SCAN predicts that SnCSi6 in R3m has an electronic density of states near the Fermi level (within about 0.4 eV) of 0.100 states/eV per atom.

r2SCAN predicts that a neutral molybdenum monovacancy in Mo2GaC MAX phase (simulation box of 32 atoms) has an electronic density of states near the Fermi level (within about 0.4 eV) of 0.495 states/eV per atom.

PBEsol predicts that intermetallic TiFe in Pm-3m has an electronic density of states near the Fermi level (within about 0.4 eV) of 0.424 states/eV per atom.

PBE gives NbW3S7Se in P3m1 an electronic density of states near the Fermi level (within about 0.4 eV) of 0.190 states/eV per atom.

PBEsol gives the tantalum carbide TaC in P6_3mc an electronic density of states near the Fermi level (within about 0.4 eV) of 0.355 states/eV per atom.

GFN1-xTB (tight binding) predicts that In substituting for Si (site 3 of 4) in Si7C6Ge in Imm2 (7.14% In) (remark: doubtful: the k-mesh, or the interpolation on it, may be too coarse) has an electronic density of states near the Fermi level (within about 0.4 eV) of 0.055 states/eV per atom.

PBE gives a neutral silicon monovacancy (site 3 of 4) in GeSi4C in P3m1 (simulation box of 24 atoms) an electronic density of states near the Fermi level (within about 0.4 eV) of 0.199 states/eV per atom.

optB88-vdW predicts that NbSnS4 in P-3m1 has an electronic density of states near the Fermi level (within about 0.4 eV) of 0.325 states/eV per atom.

PBE gives a lead-on-niobium substitution (next to 3 C and 3 N) in TaNb2CN2 in P3m1 (1 of 8 replaced) an electronic density of states near the Fermi level (within about 0.4 eV) of 0.367 states/eV per atom.

PBEsol predicts that WGeSi in I4mm has an electronic density of states near the Fermi level (within about 0.4 eV) of 0.212 states/eV per atom.

PBEsol predicts that PtPd3Ge4 in Cmc21 has an electronic density of states near the Fermi level (within about 0.4 eV) of 0.280 states/eV per atom.

Experimentally, Fe3Ga (Fm-3m) has an ordered moment of 2.5 μB (for Fe). LDA predicts that L12 Fe3Ga has an electronic density of states near the Fermi level (within about 0.4 eV) of 0.797 states/eV per atom, a DOS spin polarization near EF of -18.69 % and a max. atomic spin moment ms of 2.178 μB.